Calculated properties

Formula & Symmetry & System & Theory & Remark & Result & measured \\
\hline
tetragonal ZrOS & - & neutral vacant zirconium site, 24-atom cell, from the pure elements & BLYP & doubtful: it includes the strain energy of another functional's geometry & energy of formation 9.93 eV & - \\
MgLaAu2Zn2 & P-3m1, #164 & - & MACE-MPA-0 (machine-learned potential) & - & lowest zone-centre optic mode frequency (negative when imaginary) 52.23 cm⁻¹ & - \\
HfSnPtSe6 & R3, #146 & 2D sheet, 3 layers & HSE06+D3(BJ) & - & ionization energy 6.23 eV & - \\
Si5C3 & I-42m & neutral C-on-Si antisite (4-fold site), 32-atom cell, C-rich & r²SCAN+rVV10 & - & energy of formation -1.64 eV & - \\
DyNi2Ge2 & I4/mmm, #139 & germanium-site silicon, 25% Si & PBEsol+DMFT & - & largest long-lived d-shell local moment in the paramagnetic state 0.072 μ_B; max. instantaneous d moment 0.984 μ_B & - \\
Au2SnBi & - & (001) film, about 8 Å thick ({10-10} on the underlying hexagonal axes), with In for the outermost Bi & TASK & - & density of states within about 0.2 eV of the Fermi energy 0.415 states/eV per atom & - \\
Hf5MoSi4 & P4/m, #83 & neutral native molybdenum interstitial, 30-atom cell & DFT (PBEsol) & - & density of states within about 0.4 eV of the Fermi energy 0.479 states/eV per atom & - \\
MgZn2Cd3SeSTe4 & Cm, #8 & - & MACE-MPA-0 (machine-learned potential) & - & mean atomic volume 31.0 Å³ per atom & - \\
HfNb11(010) slab & Cmmm, #65 & 13.9 Å film & r²SCAN+SOC & doubtful: it includes the strain energy of another functional's geometry & surface energy 2.22 J m⁻² & - \\
Tl2S2Te & Cmc21, #36 & - & PET-MAD-S 1.6 (machine-learned potential) & - & mean atomic volume 29.4 Å³ per atom & - \\
YAuO & P4/nmm & (100) surface, 3.8 Å film & SG4 & - & calculated band gap E_g 2.21 eV & - \\
hexagonal ZnTe & P63mc, #186 & zinc-site iron, 25% Fe & HSE06 hybrid DFT & - & highest spin magnetic moment among all atomic sites 3.508 μ_B & - \\
La2YScO6 & P21/c & - & SevenNet-0 (machine-learned potential) & - & mean atomic volume 14.6 Å³ per atom & - \\
Mg2Pt4Pd2B(101) slab & I4/mmm, #139 & 9.3 Å film & HSE06 hybrid DFT & - & calculated band gap E_g 0.00 eV & - \\
KLi2AsBr6(11-20) slab & R-3, #148 & 13.4 Å film & PBEsol+D3 & - & electron affinity χ 4.02 eV & - \\
Zr3Co2Cu & P4/mmm & - & MACE-MPA-0 (machine-learned potential) & without LO-TO splitting & top zone-centre optical mode 172 cm⁻¹ & - \\
Rb2UO4(100) slab & I4/mmm, #139 & 6.5 Å film & TASK & - & ionization energy 2.54 eV & - \\
NbF4 & I4/mmm & - & HSE06+D3(BJ) & - & calculated band gap E_g 0.00 eV & - \\
SnO2 & P-3m1 & sheet, 3 layers & PBEsol+D3 & doubtful & direction-averaged hole mass m_h (harmonic mean) 5.053 mₑ & - \\
Li6NCl3(11-20) slab & P-3m1, #164 & 7.2 Å film & HSE12 & - & electron affinity χ 1.39 eV & - \\
double perovskite MgLa2RhO6 & - & - & PET-OMat-S (machine-learned potential) & - & mean atomic volume 12.6 Å³ per atom & volume = 12.37 Å³/atom (diffraction) \\
Mo2CrMn3 & R-3m, #166 & chromium-site nickel, 1 in 4 & BLYP & - & density of states within about 0.4 eV of the Fermi energy 1.321 states/eV per atom & - \\
Y5Sc3As8 & R-3m, #166 & - & DFT (PBEsol) & - & bulk modulus 86 GPa & - \\
TlCdCrCl6(11-20) slab & P312, #149 & 9.7 Å film & r2SCAN meta-GGA & - & highest spin magnetic moment among all atomic sites 2.824 μ_B & - \\